First-principles data

## Mg2GaBiO6 in R3
vdW-DF2 results
ΔH$_f$: -2.12 eV/atom

## Pb$_6$Pd$_2$Ni$_2$Ca in Amm2
HISS results
theoretical band gap: 0.00 eV

## NbZrSi$_2$As$_2$ in P4mm
r²SCAN results
elastic constant C$_{33}$: 295.6 GPa
elastic constant C$_{44}$: 73.18 GPa
ν (Hill average): 0.232
isotropic aggregate V$_P$: 6.517 km s⁻¹
transverse sound velocity v$_t$ of the polycrystalline aggregate: 3.853 km s⁻¹
elastic-constant Debye temperature T$_D$: 493.2 K

## AlCa$_3$N$_3$ in Cmcm, in the unit cell of Ca$_3$MnN$_3$
HSE06 results
theoretical band gap: 1.26 eV

## PtZnF$_6$ in P$\bar{3}$1c
LDA results
remark: doubtful: it includes the strain energy of another functional's geometry
ΔH$_f$: -1.99 eV/atom

## BaIrF6 in R-3m
r²SCAN results
a-axis lattice constant: 7.486 angstrom
c-axis lattice parameter: 7.260 angstrom
density: 6.271 g cm⁻³
nearest-neighbor distance averaged over all atoms: 2.057 angstrom
minimum first-shell distance around Ir: 1.953 angstrom
first-shell Ir bond distance (max.): 1.953 angstrom

## SnGeSi$_6$ in I$\bar{4}$, -1.2% (100) biaxial strain
r2SCAN-L results
CBM effective mass: 0.28 mₑ

## Ac$_2$SiCl$_2$ in P$\bar{3}$m1
rev-vdW-DF2 results
bulk modulus K: 48 GPa

## Al$_5$InP$_2$As$_4$ in P3m1, under an applied pressure of 0.5 GPa
LDA results
reciprocal of the direction-averaged inverse hole effective mass: 0.266 mₑ

## RbIrSbO6 in P312, +1.8% shear strain between [11-20] and [0001]
HSE06 results
maximum spin magnetic moment on a single atom: 1.563 μ_B

## SnCd4SSe4 in R3m
r2SCAN+rVV10 results
DOS near E$_F$ (about ±0.2 eV): 0.091 states/eV per atom

## Cu$_2$Ag$_2$Co$_3$ in C2/m
HSE06 results
DOS near E$_F$ (about ±0.2 eV): 0.287 states/eV per atom
spin polarization near the Fermi level: -23.74 %
maximum spin magnetic moment on a single atom: 2.240 μ_B

## CoCuAuNi2 in P4mm, +1.6% biaxial strain in the (001) plane
PBEsol results
DOS near E$_F$ (about ±0.2 eV): 0.979 states/eV per atom
spin polarization near the Fermi level: -58.12 %
maximum spin magnetic moment on a single atom: 1.809 μ_B
ΔE vs. the undeformed cell: 1.996 meV per atom
direction-averaged in-plane stress σ$_{ip}$ (positive for tension): 1.368 GPa

## AuKS$_2$O$_8$ in P$\bar{1}$
HSE06 results
theoretical band gap: 3.48 eV

## Al$_4$AgCo$_3$ in P3m1
PBEsol+SOC results
net magnetization: 0.44 μ_B/atom

## MnO in Cm, at 2 GPa
PBEsol results
maximum spin magnetic moment on a single atom: 4.001 μ_B
lab value: MnO (Fm-3m) at ambient pressure: ordered moment = 5 μB (for Mn, neutron diffraction)

## Nb$_4$Mn in C2/m
HSE06 results
atomic volume: 16.4 A^3/atom

## AuYBa$_2$O$_6$ in P4/mmm, ordering with P4/mmm symmetry, 67% of pairs unlike
r²SCAN results
theoretical band gap: 0.00 eV

## YCo2Mg3 in P6/mmm
r²SCAN results
ΔH$_f$: 0.19 eV/atom

## Pb$_5$S$_2$SeTe$_2$ in I4mm
mTASK results
remark: doubtful
threshold energy for strong absorption (10 per micrometer): 2.076 eV

## Zr3ZnP in Cmcm, on the lattice of Zr3SiP
PBEsol results
nearest-neighbor distance averaged over all atoms: 2.542 angstrom
average Zn-site bond length (8 nearest neighbors): 2.872 angstrom

## Co$_2$Nb$_2$SiGe in P$\bar{4}$m2, [001] axis strained uniaxially by +1.2%
SCAN results
theoretical band gap: 1.25 eV

## CoRhScSi$_2$ in C2
r²SCAN results
ΔH$_f$: -0.90 eV/atom

## C$_4$H$_{20}$B$_4$Cl$_2$N$_2$O$_6$ in P$\bar{1}$, under an applied pressure of 2 GPa
HSE06+D3 results
first-shell Cl bond distance (max.): 2.134 angstrom
volume change: -11.53 %

## PtNiW$_2$ in I4/mmm
MACE-MPA-0 (machine-learned potential) results
ΔH$_f$: -0.07 eV/atom

## YCuP2Se6 in P-31c
r2SCAN+D3(BJ) results
theoretical smallest direct gap: 1.147 eV

## Mn$_3$Si$_2$Te$_6$ in P$\bar{3}$1c, under an applied pressure of 4.5 GPa
HSE06 results
remark: not the ground state
maximum spin magnetic moment on a single atom: 4.220 μ_B
lab value: Mn3Si2Te6 (P-31c) at ambient pressure: ordered moment = 4.2 μB (single crystal, for Mn, 4 K, single-crystal neutron diffraction)

## LaBi2O4Cl in P4/mmm
r2SCAN+rVV10 results
reciprocal of the direction-averaged inverse hole effective mass: 1.007 mₑ
median of the energy distribution of optical transitions: 6.707 eV

## NiCa$_2$N$_2$ in I4/mmm
PBEsol results
remark: doubtful: it relaxed to a cell whose proportions differ from the given one's by over 8%
atomic volume: 14.9 A^3/atom
lab value: volume = 15.56 Å³/atom (297 K, diffraction)

## Ga$_3$InPAs$_2$Sb in P1
HSE06 results
atomic volume: 24.8 A^3/atom

## Sr$_2$P$_2$O$_5$ in Immm
LDA results
remark: doubtful: the gap is so narrow that the bands may be inverted
CBM effective mass: 1.49 mₑ

## IrCs$_4$S$_4$ in C2/m, [100] axis strained uniaxially by +3%
optB88-vdW results
remark: not the ground state
maximum spin magnetic moment on a single atom: 1.368 μ_B